Simulation summary

Within r2SCAN meta-GGA, Ir₃Cr [Pm3̄m, no. 221] (biaxial ε∥ = +1.5%, (110) plane) is found to have a net magnetic moment of 0.35 μB/atom.
Experimentally, unstrained WCaO4 (I41/a) has a highest zone-centre phonon of 911 cm⁻¹ (room-temperature Raman scattering). Within r2SCAN meta-GGA, WCaO₄ [P2/c, no. 13] (biaxial ε∥ = -0.8%, (100) plane) (remark: without LO-TO splitting) is found to have a highest zone-center phonon frequency of 913 cm-1.
Within r2SCAN meta-GGA, Zn₄AsPN₆ [Cm, no. 8] (biaxial ε∥ = -1%, (010) plane) is found to have a static dielectric constant of 10.4.
Sc2NbSiO7 [Cm] was studied in PET-OMat-S (machine-learned potential), where its shear modulus (Hill average) equals 39.48 GPa, its Young's modulus (Hill average) equals 106.8 GPa, its Poisson's ratio (Hill average) equals 0.353, its longitudinal speed of sound in a polycrystal equals 6.881 km/s, its transverse speed of sound in a polycrystal equals 3.279 km/s and its elastic Debye temperature equals 463.8 K.